Calculations on TiPd2Sb (space group P4/mmm) with r2SCAN yield a density of 9.535 g/cm³, a mean distance to the nearest neighbour of 2.844 Å, a lattice constant a of 4.021 Å, a lattice constant c of 4.119 Å and a mean distance from the Pd site to its 12 nearest neighbours of 2.867 Å. With TM, we obtain for Cr2MoVN4 (space group P3m1) (+1.6% biaxial strain in the (0001) plane) a volume of 9 Å³/atom. Calculations on NaFeO3 (space group R-3c) with HSE06 (remark: not the ground state) yield a calculated smallest direct gap of 0.567 eV, a shear modulus (Hill average) of 77.71 GPa, a Young's modulus (Hill average) of 201.0 GPa, a largest spin moment on one atom of 2.699 μB, a Poisson's ratio (Hill average) of 0.293 and a longitudinal speed of sound in a polycrystal of 7.723 km/s. With HSE06, we obtain for ZrTaMoSi6 (space group P2) a calculated band gap of 0.0 eV. With PET-MAD-S 1.6+D3(BJ) (machine-learned potential), we obtain for Sc2AlN3 (space group Immm) (-0.5% uniaxial strain along [001]) a volume of 10 Å³/atom. Calculations on half-Heusler NbIrGe with WC (remark: doubtful) yield a hole mass (harmonic mean over directions) of 0.668 m_e. With TPSS, we obtain for α-ThSi2-type LaSi2 a volume of 21 Å³/atom. Calculations on Mg5S4Te (space group I-4m2) with r2SCAN yield a hole mass (harmonic mean over directions) of 0.632 m_e. Calculations on AgGaSe2O8 (space group C2/m) with MACE-MPA-0 (machine-learned potential) (remark: without LO-TO splitting) yield a highest zone-center phonon frequency of 843 cm-1. When unstrained Ba3Lu4O9 (R3) is measured, a = 6.03, c = 24.753 Å. With r2SCAN, we obtain for Ba3Lu4O9 (space group R3) (+2.4% biaxial strain in the (10-10) plane) a lattice constant c of 25.46 Å, a density of 7.825 g/cm³, a mean distance to the nearest neighbour of 2.288 Å, a shortest distance from O to its first shell of neighbours of 2.158 Å, a longest distance from O to its first shell of neighbours of 2.400 Å and a strain normal to the (10-10) plane of -1.604 %. Calculations on RhPTe (space group P213) with LAK yield a hole mass (harmonic mean over directions) of 0.298 m_e. Calculations on MgCdZnS3 (space group R3m) with HSE12s yield a calculated smallest direct gap of 2.979 eV. With r2SCAN-L, we obtain for Co2NiCdN (space group P4/mmm) a calculated band gap of 0.0 eV. With vdW-DF3-opt2, we obtain for Sr2Ca2Ru4SiGe3 (space group I4mm) a density of states within about 0.4 eV of the Fermi level of 0.462 states/eV per atom and an energy of mixing from SrCaRu2Ge2 and SrCaRu2Si2 in the P4mm structure of -3.693 meV/atom. Calculations on ε1-Cu3Ge (space group Pmmn) (+1% biaxial strain in the (010) plane) with SCAN yield a density of states within about 0.2 eV of the Fermi level of 0.269 states/eV per atom. With r2SCAN, we obtain for Sc6Al2BO (space group Fm-3m) a phonon-limited resistivity at 300 K of 26 μΩ cm.